Formula & Space group & Case & Method & Remark & Result & measured \\
\hline
InAgAu$_{2}$ & P3m1, no. 156 & - & PET-OMAD-S (machine-learned potential) & without LO-TO splitting & highest Γ-point phonon frequency 167 cm-1 & - \\
B1 TaC & - & - & DFT-PBEsol & - & DOS within ~0.2 eV of E$_{F}$ 0.307 states/eV per atom; average v$_{F}$ 9.836 10⁵ m/s; shear modulus (VRH average) 228.7 GPa; Young's modulus E in the Hill approximation 562.5 GPa; elastic modulus C$_{11}$ 774.2 GPa; elastic modulus C$_{12}$ 133.9 GPa & shear modulus 216 GPa (room-temperature experiment of Brown et al. 1966), Young's modulus 560 GPa, C11 550 GPa (B1, single crystal, neutron data), C12 150 GPa (B1, single crystal, neutron data) \\
ScInN2 & P-4m2 & +1% biaxial strain in the (001) plane & DFT-PBEsol & - & polycrystalline transverse sound velocity 2.901 km/s; θ$_{D}$ from elastic constants 395.6 K & - \\
rock-salt BaSe & Fm$\bar{3}$m, no. 225 & ε = -3% along [111], all other strain components zero & PET-OMat-S (machine-learned potential) & - & strain energy per atom 5.915 meV atom⁻¹; σ (uniaxial, tension positive) -1.698 GPa & - \\
HgNa$_{2}$O$_{2}$ & I4/mmm, no. 139 & - & PET-OMAD-S (machine-learned potential) & - & κ$_{l}$,avg (300 K) 4.493 W m⁻¹ K⁻¹; phonon thermal conductivity κ$_{ph}$ in the plane normal to c at 300 K 4.222 W m⁻¹ K⁻¹; c-axis lattice thermal conductivity at 300 K 5.034 W m⁻¹ K⁻¹; isotropic average of the lattice thermal conductivity tensor at 300 K in the absence of isotopic disorder 4.517 W m⁻¹ K⁻¹ & - \\
Cu & - & (001) biaxial strain, ε = -1.6% & DFT-PBEsol & - & phonon resistivity ρ$_{ph}$ perpendicular to c at T = 300 K 1.633 μΩ cm; ρ$_{ph}$(300 K) along c 1.624 μΩ cm; total EPC strength λ 0.117; mean free path of electrons at 300 K 41.06 nm & unstrained Cu (Fm-3m): resistivity 1.673 μΩ cm (bulk), electron–phonon coupling constant 0.08 (femtosecond pump-probe reflectivity); unstrained Cu (fcc, Fm-3m): resistivity 1.7 μΩ cm (298 K) \\
Y2HfB6 & R-3m & - & DFT-PBEsol & - & K$_{0}$ 200 GPa & - \\
rock-salt AgBr & - & - & PBE+D3(BJ) & - & E$_{f}$ -0.5 eV atom⁻¹ & formation enthalpy -99.5 kJ/mol (cubic, 293 K) \\
PbAg & P4/mmm, no. 123 & - & DFT-PBEsol & - & polycrystalline transverse sound velocity 0.809 km/s; θ$_{D}$ from elastic constants 96.65 K & - \\
alpha-Pt$_{2}$Si & - & at a pressure of 8 GPa & DFT-PBEsol & - & phonon resistivity ρ$_{ph}$ perpendicular to c at T = 300 K 4.319 μΩ cm; ρ$_{ph}$(300 K) along c 3.265 μΩ cm; total EPC strength λ 0.262; mean free path of electrons at 300 K 39.41 nm & Pt2Si (I4/mmm): resistivity 35.2 μΩ cm (film, 295 K, four-point probe) \\
GaBAs$_{2}$ & P$\bar{4}$m2, no. 115 & - & DFT-PBEsol & doubtful & κ$_{l}$,avg (300 K) 49.61 W m⁻¹ K⁻¹; phonon thermal conductivity κ$_{ph}$ in the plane normal to c at 300 K 54.67 W m⁻¹ K⁻¹; isotropic average of the lattice thermal conductivity tensor at 300 K in the absence of isotopic disorder 52.17 W m⁻¹ K⁻¹ & - \\
rock-salt SrSe & - & - & PBE0@PBE & - & calculated smallest valence-to-conduction band gap at the same k-point 4.430 eV & smallest direct gap 4.47 eV (NaCl type, single crystal, 2 K, direct gap at X point) \\
KCdAs & P4/nmm & - & DFT-PBEsol & - & ρ$_{calc}$ 4.670 g/cc; avg. NN distance r$_{NN}$ 2.988 angstrom; lattice parameter a 4.519 angstrom; unit-cell edge length c 7.885 angstrom; mean As-site bond distance (CN = 4) 2.791 angstrom & - \\
SnCdS$_{2}$ & P$\bar{4}$m2, no. 115 & - & DFT (LDA) & - & average electron effective mass 0.34 m_0 & - \\
ZrWTi2C4 & I-4m2 & - & DFT-PBEsol & - & frequency of the lowest Γ-point optical mode (negative values denote imaginary frequencies) 178.7 cm-1; phonon resistivity ρ$_{ph}$ perpendicular to c at T = 300 K 40.67 μΩ cm; ρ$_{ph}$(300 K) along c 39.13 μΩ cm; total EPC strength λ 0.819; mean free path of electrons at 300 K 3.627 nm & - \\
CdMgSe$_{2}$ & R3m, no. 160 & - & DFT-PBEsol & - & K$_{0}$ 50 GPa & - \\